Computed values

Calculations on monoclinic Na₂YSbTe₄ in P2/m, #10 with PBEsol yield a volume per atom of 30.8 Å³ per atom. Calculations on hcp potassium with LDA yield a volume per atom of 64.0 Å³ per atom. Experiment gives K (Im-3m) a volume of 75.62 Å³/atom (diffraction). Calculations on monoclinic SnSeS in P2/m, #10 with LDA yield a volume per atom of 23.1 Å³ per atom. Calculations on orthorhombic TiNb₂Sn in Ama2, #40 with SevenNet-0 (machine-learned potential) yield a volume per atom of 18.6 Å³ per atom. Calculations on L10 NiPd in P4/mmm with r2SCAN yield a volume per atom of 12.9 Å³ per atom. Calculations on hexagonal Ni₃In₂Ge in P6/mmm, #191 with AM05 yield a volume per atom of 15.8 Å³ per atom. Calculations on Rb2TiBr6 in Fm-3m with PET-OMAD-S (machine-learned potential) yield a volume per atom of 31.2 Å³ per atom. With r2SCAN+SOC, we obtain for LaAuZn2Sn in I4mm a volume per atom of 22.0 Å³ per atom. With PBEsol, we obtain for orthorhombic HfAgNiCu in Pmmm, #47 a volume per atom of 14.7 Å³ per atom. With r2SCAN, we obtain for GaSb3N3As in P3m1 a volume per atom of 20.2 Å³ per atom. With PET-MAD-S 1.6 (machine-learned potential), we obtain for tetragonal In₂GaAlS₄ in I-4, #82 a volume per atom of 24.4 Å³ per atom. With HSE06, we obtain for monoclinic Ti₂MoGa₂ in C2/m, #12 (remark: doubtful: it relaxed to a cell whose proportions differ from the given one's by over 8%) a volume per atom of 15.6 Å³ per atom. With rVV10, we obtain for rhombohedral Sb₂Se₂Te in R3m, #160 a volume per atom of 30.1 Å³ per atom. In experiments on it, the volume is 28.79 Å³/atom (diffraction). Calculations on rhombohedral barium titanate ((10-10)-plane biaxial strain: +1%) with rigid-ion Morse (force field) (remark: doubtful) yield a volume per atom of 13.0 Å³ per atom. In the lab, unstrained BaTiO3 (R3m) shows a volume of 12.84 Å³/atom (diffraction). With PET-OMAD-S (machine-learned potential), we obtain for InGaZnO4 in R3m a volume per atom of 11.7 Å³ per atom. Calculations on VNiC in P-62m with SevenNet-l3i5 (machine-learned potential) (remark: doubtful: it relaxed to a cell whose proportions differ from the given one's by over 8%) yield a volume per atom of 9.0 Å³ per atom. Calculations on tetragonal V₂Mn in I4/mmm, #139 with r2SCAN+rVV10 yield a volume per atom of 12.0 Å³ per atom. Calculations on cubic Rb₂LiYI₆ in Fm-3m, #225 with SevenNet-0 (machine-learned potential) yield a volume per atom of 43.1 Å³ per atom. Calculations on K2MgBrClI2 in Immm with r2SCAN+D4 yield a volume per atom of 33.3 Å³ per atom. Calculations on arsenopyrite-type FeAsTe (uniaxial [010] strain of -3%) with PBEsol yield a volume per atom of 17.0 Å³ per atom. Calculations on RhAg2 in I4/mmm with r2SCAN yield a volume per atom of 16.0 Å³ per atom. With HSE06, we obtain for monoclinic SnSiC₂ in Cm, #8 a volume per atom of 13.2 Å³ per atom. Calculations on rhombohedral RaGa₂Br₆ in R3, #146 with r2SCAN+D3(BJ) yield a volume per atom of 37.0 Å³ per atom. With SCAN, we obtain for La2ScAu in P4mm (remark: doubtful: it relaxed to a cell whose proportions differ from the given one's by over 8%) a volume per atom of 28.5 Å³ per atom. Calculations on rhombohedral HgCd₄STe₄ in R3m, #160 ((0001)-plane biaxial strain: +1.6%) with PBEsol yield a volume per atom of 32.8 Å³ per atom. Calculations on monoclinic In₂CuGa₃O₆ in C2/m, #12 ((001)-plane biaxial strain: +1.5%) with r2SCAN yield a volume per atom of 12.4 Å³ per atom. Calculations on monoclinic SiGe in C2/c, #15 with HSE06 yield a volume per atom of 21.4 Å³ per atom. With AM05, we obtain for trigonal Cu₂Ga₃ in P-3m1, #164 (uniaxial [0001] strain of +0.75%) a volume per atom of 14.9 Å³ per atom. With LDA, we obtain for monoclinic MgZnSeTe in Cc, #9 a volume per atom of 26.2 Å³ per atom. Calculations on tetragonal ZrNiCuSi₂ in I-4m2, #119 with HISS yield a volume per atom of 13.7 Å³ per atom. Calculations on Nb2VMn3 in P4/mmm (+1% biaxial strain in the (110) plane) with r2SCAN+rVV10 yield a volume per atom of 13.4 Å³ per atom. With r2SCAN, we obtain for monoclinic Ge₂BiGaTe₅ in Cm, #8 a volume per atom of 32.9 Å³ per atom.